Computed values

formula  space group  case  observed  theory  remark  result
MnCdGa4  I4/mcm, #140  -  -  DFT-PBE  -  magnetic moment per atom 0.48 μ_B/atom
WNb  Pm-3m, #221  -  -  DFT-r2SCAN  -  average volume per atom 16.8 Å³/atom
Ge5Si7  P3m1, #156  -  -  DFT-PBE  -  G_H 54.36 GPa; polycrystalline Young's modulus (Hill) 131.8 GPa; single-crystal elastic constant C11 156.9 GPa; single-crystal elastic constant C12 46.21 GPa; single-crystal elastic constant C13 24.77 GPa
SnCSi2O8  C2  at 4 GPa  -  PBE0@PBE  -  calculated VBM–CBM gap 5.57 eV
LiInO2  P3m1  on the lattice of LiGaO2  LiInO2 (I41/amd): optical gap 4.0 eV (from a Tauc plot, at an unstated temperature, by diffuse reflectance, on a powder)  GW (G0W0@PBE)  -  calculated VBM–CBM gap 1.60 eV
Au4PbSnP4  Amm2  -  -  DFT-PBE  -  density ρ 9.551 g cm⁻³; nearest-neighbor distance averaged over all atoms 2.415 Å; cell parameter a 11.37 Å; b-axis lattice constant 3.277 Å; cell parameter along the c axis 11.55 Å; mean first-shell distance at the Sn site 2.865 Å
TiGeSi2O8  Immm, #71  -1% biaxial strain in the (100) plane  -  DFT (LDA)  -  calculated VBM–CBM gap 1.45 eV
RbKAu6S4  Cm, #8  -  -  DFT-PBE  -  calculated VBM–CBM gap 1.31 eV
CoNiCuAl  I-4m2, #119  -  -  DFT-PBEsol  -  average volume per atom 11.2 Å³/atom
Pt2GaBi  Pmmn, #59  -1% biaxial strain in the (001) plane  -  SCAN  -  density of states N(E) averaged over approximately E_F ± 0.2 eV 0.367 states/eV per atom
Y3LaO6  R3, #146  -  -  MACE-MPA-0 (machine-learned potential)  -  E_form -3.64 eV per atom
CaHBr  P63/mmc  -  -  DFT (LDA)  -  calculated VBM–CBM gap 3.01 eV
Y2Sc4InN7  I4mm, #107  -  -  DFT-PBEsol  -  single-crystal elastic constant C44 133.0 GPa; Voigt-Reuss-Hill Poisson ratio ν_VRH 0.220; v_L (polycrystal) 8.059 km s⁻¹; speed of sound (shear waves, polycrystal) 4.830 km s⁻¹; Debye temperature (elastic) 687.9 K
K2CoAlF7  Imma, #74  -  -  DFT-r2SCAN  -  largest local spin magnetic moment μ_spin 2.780 Bohr magnetons
GaAl3P3As  Cm, #8  -  -  GLLB-SC  -  hole effective mass (harmonic mean over directions) 0.319 m₀
Ba2FeTaO6  P4/mmm  -  -  DFT-PBEsol  not the ground state; doubtful: it includes the strain energy of another functional's geometry  E_form -2.61 eV per atom
β-tridymite SiO2  P63/mmc, #194  +2.25% shear strain between [0001] and [1-100]  unstrained SiO2 (phase not stated): band gap 9.0 eV (300 K)  HSE06@PBE  -  calculated VBM–CBM gap 7.13 eV
Al2NP  P3m1  -  -  PET-OMAD-S (machine-learned potential)  -  bulk elastic modulus 114 GPa
FePtB2  Imma  -  -  DFT-PBE  -  magnetic moment per atom 0.17 μ_B/atom
rock-salt ScBi  Fm-3m  +1% uniaxial strain along [111], other dimensions held  -  PET-MAD-S 1.6 (machine-learned potential)  without LO-TO splitting  highest Γ-point phonon frequency 178 1/cm
8H-ZnS  P63mc  -  ZnS (F-43m): highest zone-centre phonon 278 cm⁻¹ (at 16 K, by Raman scattering)  DFT-PBEsol  without LO-TO splitting  highest Γ-point phonon frequency 339 1/cm
CsBa2AsBr2  P-6m2, #187  +0.75% biaxial strain in the (0001) plane  -  DFT-PBEsol  -  E_strained − E_unstrained 0.606 meV atom⁻¹; direction-averaged in-plane stress σ_ip (positive for tension) 0.350 GPa
Zn2SSe  Amm2, #38  -  -  rev-vdW-DF2  -  density of states N(E) averaged over approximately E_F ± 0.2 eV 0.159 states/eV per atom; average band velocity magnitude at E_F 3.317 10⁵ m/s
Tl2TeCl6  Fm-3m, #225  +2% uniaxial strain along [001], other dimensions held  -  DFT (LDA)  -  lowest zone-centre optic mode frequency (negative when imaginary) -50.45 1/cm